Calculations on Sr2Si5N8 (Pmn2_1) with HSEsol yield a volume of 11.9 Å^3/atom.
Calculations on melilite-type Sr2CdGe2OS6 with r2SCAN+D4 yield a computed smallest direct gap of 3.02 eV. In the lab, it shows a band gap of 3.13 eV (tetragonal).
With BLYP, we obtain for MgO (remark: of the electrons alone, at long wavelengths) a n of 1.77 and a birefringence Δn of 0.000. Experiment gives it a refractive index of 1.74 (at 589 nm).
Calculations on EuAuSb (P6_3/mmc) with LAK yield a μ_spin(Eu) of 6.93 μ_B.
With DFT-LDA, we obtain for orthorhombic Ru2Si3 a formation enthalpy of -0.69 eV per atom.
With AM05, we obtain for Heusler Ni2TiGa a cell length a of 5.808 angstrom. As measured, it has a = 5.88 Å (diffraction).
Calculations on TaPt3 (P21/m) with optB88-vdW yield a volume of 16.0 Å^3/atom. In experiments on it, the volume is 15.35 Å³/atom (diffraction).
With PBE+D3, we obtain for PdPb2 (I4/mcm) a volume of 23.2 Å^3/atom. When it is measured, the volume is 22.95 Å³/atom (diffraction).
With r2SCAN meta-GGA, we obtain for NbF5 (C2/m) a volume of 14.4 Å^3/atom. Experimentally, it has a volume of 14.72 Å³/atom (diffraction).
With r2SCAN meta-GGA, we obtain for BaCuSF (P4/nmm) a volume of 19.0 Å^3/atom.
Calculations on D03 Fe3Ga with revTPSS yield a volume of 11.4 Å^3/atom. In experiments on Fe3Ga (Pm-3m), the volume is 12.45 Å³/atom (diffraction).
Calculations on spinel ZnCr2Se4 with BEEF-vdW yield a volume of 21.8 Å^3/atom.
Calculations on TlHgCl3 (Pnma) with revPBE+D3 (remark: D3 may have made this false) yield a formation enthalpy of -0.96 eV per atom.
Calculations on LaIn3 (Pm-3m) with revPBE yield a speed of sound for longitudinal waves of 3.34 km s⁻¹, a shear wave velocity of 1.87 km s⁻¹ and a Debye temperature θ_D of 203 K. As measured, it has a Debye temperature of 170 K (AuCu3 type, calorimetric, specific heat).
With HSE06 hybrid DFT, we obtain for Cs2Cd3Te4 (Ibam) a formation enthalpy of -0.86 eV per atom.
Calculations on Fe2As (P4/nmm) with rVV10 yield a cell length a of 3.710 angstrom and a length of lattice vector c of 5.790 angstrom. Experiment gives Fe2As (P4/nmm) a = 3.627, c = 5.973 Å (Cu2Sb type).
With optB88-vdW, we obtain for In4Te3 (Pnnm) a cell length a of 13.006 angstrom, a length of lattice vector b of 15.936 angstrom and a length of lattice vector c of 4.514 angstrom. As measured, it has a = 12.756, b = 15.63, c = 4.441 Å (diffraction, on the paper's own axes).
Calculations on rock-salt RbF (Fm-3m) (r2SCAN-optimized structure) with DD-r2SCANH with spin-orbit coupling yield a computed electronic band gap of 11.14 eV. In experiments on it, the band gap is 10.4 eV.
With B3LYP, we obtain for gillespite I (BaFeSi4O10) a volume of 14.8 Å^3/atom. In the lab, it shows a volume of 14.19 Å³/atom (diffraction).
Calculations on alpha-TeO2 with r2SCAN0 yield a cell length a of 4.798 angstrom and a length of lattice vector c of 7.731 angstrom. When it is measured, a = 4.805, c = 7.609 Å (tetragonal, distorted rutile).
With PBE0, we obtain for LaFeO3 perovskite (Pnma) a volume of 12.1 Å^3/atom. Experimentally, it has a volume of 12.14 Å³/atom (275 K, diffraction).
Calculations on triclinic TlSbS2 (geometry from r2SCAN plus rVV10 nonlocal correlation) with mTASK yield a computed smallest direct gap of 2.39 eV. Measurements on it find a smallest direct gap of 1.69 eV (300 K, reflectivity).
Calculations on CaZn2P2 (P-3m1) (on the r2SCAN structure) with DD-RSH-CAM with spin-orbit coupling yield a computed electronic band gap of 1.60 eV.
With r2SCAN+rVV10, corrected for spin-orbit coupling, we obtain for cubic GeTe (Fm-3m) a formation enthalpy of -0.01 eV per atom. When GeTe (R3m) is measured, the formation enthalpy is -49.6 kJ/mol (at 298 K).